Calculated properties

Task: estimate the r2SCAN result for Sr2CuTeO6 (space group I4/m).
Answer: largest single-site spin moment (m_max) 0.677 μB
Experimentally, it has an ordered moment of 0.69 μB (tetragonal double perovskite, powder, for Cu, 1.5 K, neutron diffraction).

Task: estimate the PBE result for BaMoP2O8 (space group C2/m) (+0.8% biaxial strain in the (001) plane) (remark: doubtful: differences from other cells or methods may come from unequal k-meshes, smearings or other settings).
Answer: largest single-site spin moment (m_max) 1.565 μB
Experiment gives unstrained BaMoP2O8 (monoclinic yavapaiite-type, C2/m) an ordered moment of 1.42 μB (for Mo, 1.5 K, neutron powder diffraction).

Q: What does r2SCAN give for NaLiNi2O3 (space group P2_12_12_1, #19)?
A: The largest single-site spin moment (m_max) is 1.570 μB.

Q: What does LDA (VWN) give for LaPrCl6 (space group P-6, #174)?
A: The largest single-site spin moment (m_max) is 2.013 μB.

Task: estimate the HSE06 result for MgCrPBr (space group Pmm2, #25) (+4.5% shear strain between [010] and [001]).
Answer: largest single-site spin moment (m_max) 3.850 μB

Task: estimate the r2SCAN result for SrNi3O4 (space group R-3c, #167).
Answer: largest single-site spin moment (m_max) 0.940 μB

Task: estimate the HSEsol result for Cr2AlNbSe6 (space group R3).
Answer: largest single-site spin moment (m_max) 2.967 μB

Task: estimate the PBE+U result for MnCo3Cr8O16 (space group P-4m2, #115).
Answer: largest single-site spin moment (m_max) 4.550 μB

Q: What does r2SCAN give for spinel CoCr2O4 (space group Fd-3m)?
A: The largest single-site spin moment (m_max) is 2.846 μB.

Q: What does r2SCAN give for Ba2CoMnO5 (space group Ima2, #46)?
A: The largest single-site spin moment (m_max) is 3.710 μB.

Q: What does r2SCAN give for KGeVO4 (space group Pna2_1, #33)?
A: The largest single-site spin moment (m_max) is 1.820 μB.

Task: estimate the PBEsol result for NaFeP2S7 (space group C2, #5).
Answer: largest single-site spin moment (m_max) 0.922 μB

Task: estimate the HSE06 result for BaSrFeBiO6 (space group F-43m, #216) (at 8 GPa) (remark: not the ground state).
Answer: largest single-site spin moment (m_max) 3.101 μB

Q: What does PBEsol give for Sr2Mn2O5 (space group Pbam, #55) (spins ferromagnetic)?
A: The largest single-site spin moment (m_max) is 3.483 μB.
When Sr2Mn2O5 (Pbam) is measured, the ordered moment is 3.44 μB (for Mn, 20 K, neutron powder diffraction).

Task: estimate the PBE result for a 2D form of CoNiBr4 (+1.5% biaxial strain in its plane).
Answer: largest single-site spin moment (m_max) 2.418 μB

Q: What does rVV10 give for MnNBr (space group P-6m2, #187) (at 4 GPa) (remark: not the ground state)?
A: The largest single-site spin moment (m_max) is 4.269 μB.

Q: What does PBE+U give for V2TlO5 (space group Pmn21)?
A: The largest single-site spin moment (m_max) is 1.010 μB.

Task: estimate the PBE result for Sr2Mn3In4Pb (space group P-4m2, #115).
Answer: largest single-site spin moment (m_max) 3.950 μB

Task: estimate the revPBE result for CsVI3 (space group P6_3/mmc, #194) (spins ferromagnetic).
Answer: largest single-site spin moment (m_max) 2.516 μB
In experiments on CsVI3 (CsNiCl3 type, P63/mmc), the ordered moment is 1.64 μB (for V, neutron diffraction).

Task: estimate the r2SCAN result for SrCr2F10 (space group C2, #5).
Answer: largest single-site spin moment (m_max) 1.960 μB

Task: estimate the PBE result for Cr4GeS8 (space group F-43m) (on the lattice of V4GeS8).
Answer: largest single-site spin moment (m_max) 2.465 μB

Task: estimate the PBE+U result for Ba3NiV2O9 (space group P6_3/mmc, #194).
Answer: largest single-site spin moment (m_max) 1.790 μB

Q: What does LDA give for CsFeBr4 (space group P4/mmm, #123)?
A: The largest single-site spin moment (m_max) is 3.437 μB.

Task: estimate the PBE result for Fe3Hf2Si2P2 (space group Cmce, #64).
Answer: largest single-site spin moment (m_max) 0.000 μB

Task: estimate the PBEsol result for rhombohedral Cr2Se3.
Answer: largest single-site spin moment (m_max) 3.065 μB
Experiment gives Cr2Se3 (R-3) an ordered moment of 2.6 μB (for Cr, 6.5 K, quoted from the magnetic structure study of Adachi et al.).

Task: estimate the r²SCAN+rVV10 result for Ge2V2Te5 (space group P-3m1) (P-3m1 order with 43% unlike pairs).
Answer: largest single-site spin moment (m_max) 2.337 μB

Task: estimate the HSE06 result for a 2D form of VBr3 (+1% biaxial strain in its plane).
Answer: largest single-site spin moment (m_max) 1.911 μB

Q: What does LDA give for Fe6TeSe5 (space group R3, #146) (at 8 GPa)?
A: The largest single-site spin moment (m_max) is 2.611 μB.

Task: estimate the HSEsol result for MnAl2Te4 (space group I-42m, #121) (+1.8% shear strain between [001] and [100]).
Answer: largest single-site spin moment (m_max) 4.431 μB

Q: What does PBEsol give for NbTi3O8 (space group C222, #21)?
A: The largest single-site spin moment (m_max) is 0.001 μB.

Task: estimate the LDA result for BaMnAsCl (space group Cm) (+2.4% biaxial strain in the (001) plane).
Answer: largest single-site spin moment (m_max) 3.919 μB

Q: What does HSE06 give for Sr2GaMnO5F (space group Pmmm, #47) (+3% shear strain between [100] and [001]) (remark: not the ground state)?
A: The largest single-site spin moment (m_max) is 2.530 μB.